First-principles data

CAM-B3LYP gives Na₃WO₄Cl (P4/nmm) (using the r²SCAN-relaxed structure) a calculated least direct gap of 9.36 eV.

HSE06 predicts that nickel monoxide (Fm3̄m) has a calculated least direct gap of 5.00 eV. When NiO (R-3m) is measured, the band gap is 4.0 eV (powder, O K-edge x-ray emission and absorption).

revPBE+D3 gives niobium pentabromide (P1̄) a calculated least direct gap of 1.58 eV.

PBEsol-1/2 predicts that Cs₅P₅Se₁₂ (P4̄) (geometry optimized at the r²SCAN+rVV10 level) has a calculated least direct gap of 2.17 eV. When it is measured, the optical gap is 2.17 eV (approximate absorption edge).

HSE06 gives B3 beryllium selenide (using the r²SCAN-relaxed structure) a calculated least direct gap of 5.38 eV. In the lab, it shows a smallest direct gap of 5.5 eV (zincblende, direct gap at zone centre).

r2SCAN+rVV10, corrected for spin-orbit coupling gives ZrSnS3 (Pnma) a calculated least direct gap of 1.13 eV. When it is measured, the band gap is 1.16 eV (powder, optical measurement).

optB86b-vdW predicts that LiAlO2 (P41212) has a calculated least direct gap of 4.75 eV.

HSEsol gives La3LuSe6 (Pnnm) a calculated least direct gap of 0.87 eV. In experiments on La3LuSe6 (Pnnm), the band gap is 1.26 eV (powder, diffuse reflectance).

rev-vdW-DF2 predicts that indium(III) chloride (C2/m) has a calculated least direct gap of 3.31 eV.

r2SCANh gives ferroelectric LN (R3c) a calculated least direct gap of 4.95 eV. As measured, it has a smallest direct gap of 4.12 eV (optical absorption).

vdW-DF3-opt2 predicts that orthorhombic strontium hydride has a calculated least direct gap of 3.87 eV.

HSE06 gives gallium(III) arsenide a calculated least direct gap of 1.29 eV. Experiment gives GaAs (F-43m) a band gap of 1.41 eV (zincblende, 300 K, variable-angle spectroscopic ellipsometry).

r2SCAN0 predicts that aluminum trichloride (C2/m) has a calculated least direct gap of 8.06 eV.

DD-r2SCANH with spin-orbit coupling gives BiTeCl (P63mc) (on the r2SCAN+rVV10 structure) a calculated least direct gap of 1.03 eV. Experimentally, it has a band gap of 0.7 eV (polar hexagonal layered, optical spectroscopy).

PBE+D3 predicts that cadmium silicon phosphide (I4̄2d) has a calculated least direct gap of 1.32 eV. As measured, CdSiP2 (I-42d) has a smallest direct gap of 2.71 eV (300 K, reflectance spectra).

HSE06 predicts that orthorhombic palladium diselenide has a calculated least direct gap of 1.99 eV.

HSE06 predicts that vacancy-ordered double perovskite cesium hexaiodotellurate (geometry optimized at the r²SCAN+rVV10 level) has a calculated least direct gap of 2.13 eV.

r2SCANh predicts that caesium metavanadate (Pbcm) has a calculated least direct gap of 4.47 eV.

B3LYP predicts that jeppeite (potassium hexatitanate) (C2/m) (using the r²SCAN-relaxed structure) has a calculated least direct gap of 4.82 eV. Experimentally, it has a band gap of 3.5 eV (powder).

SCAN predicts that CeRhAs (Pnma) has a calculated least direct gap of 0.06 eV.

r2SCAN+rVV10 predicts that Tb₄GaSbS₉ (Aea2) (remark: 4f levels left out) has a calculated least direct gap of 2.61 eV. Experimentally, it has a band gap of 2.44 eV (orthorhombic).

r2SCAN0 gives CsYZnSe3 (Cmcm) a calculated least direct gap of 4.12 eV. In the lab, CsYZnSe3 (Cmcm) shows a band gap of 2.29 eV ((001) face, optical).

G₀W₀@PBE predicts that CsGeI3 (R3m) (on the r2SCAN+rVV10 structure) has a calculated least direct gap of 1.29 eV. When it is measured, the band gap is 1.63 eV.

DD-RSH-CAM with spin-orbit coupling gives CuNb₃O₈ (P2₁/c) (using the r²SCAN-relaxed structure) a calculated least direct gap of 2.60 eV. When it is measured, the smallest direct gap is 1.45 eV (powder, optical absorption edge).

HSE06+D3 predicts that tantalum trichloride (C2/m) has a calculated least direct gap of 1.36 eV.

HSE06+D3 predicts that Mn2Mo3O8 (P63mc) (remark: D3 may have made this false) has a calculated least direct gap of 2.60 eV.

B3LYP predicts that β-GaS (P63/mmc) (remark: it relaxed far from the starting structure) has a calculated least direct gap of 3.36 eV. As measured, it has a smallest direct gap of 2.79 eV (powder, diffuse reflectance).

G₀W₀@r2SCAN, plus r2SCAN's shift by spin-orbit coupling predicts that Na₂In₂GeSe₆ (Cc) (geometry optimized at the r²SCAN+rVV10 level) has a calculated least direct gap of 2.94 eV. Experimentally, it has a band gap of 2.47 eV (monoclinic).

HSE06 gives Dy₄GaSbS₉ (Aea2) (using the r²SCAN-relaxed structure) (remark: 4f levels left out) a calculated least direct gap of 3.18 eV. When it is measured, the band gap is 2.58 eV (orthorhombic).

HSE06 predicts that cadmium tin phosphide chalcopyrite has a calculated least direct gap of 1.17 eV. In experiments on it, the band gap is 1.17 eV (chalcopyrite).

CAM-B3LYP predicts that K₂AgVS₄ (Fddd) (geometry optimized at the r²SCAN+rVV10 level) has a calculated least direct gap of 5.19 eV.

r2SCAN0 gives ZnCr₂Se₄ (Fd3̄m) a calculated least direct gap of 2.40 eV. As measured, ZnCr2Se4 (Fd-3m) has an optical gap of 1.28 eV (spinel, optical measurement).